Simulation summary

Compound & Symmetry & Method & Result & expt. \\
\hline
hexagonal CaHfPt10 & P6/mmm & GGA-PBEsol & D_calc 17.24 g/cm3; mean distance to the closest neighbouring atom 2.700 Å; cell length a 5.224 Å; lattice parameter c 8.841 Å; mean first-shell distance ⟨R⟩ for the Pt site 2.745 Å & - \\
cubic BTO & - & GGA-PBEsol & cell volume per atom 12.5 Å³ per atom & volume = 13.14 Å³/atom (298 K, diffraction) \\
cubic Na3SbO4 (sodium orthoantimonate) & I-43m & PBE+D3(BJ) & directionally averaged hole effective mass (harmonic mean) 2.148 m_0 & - \\
In6NP2As3 & P3m1 & LDA & cell volume per atom 24.5 Å³ per atom & - \\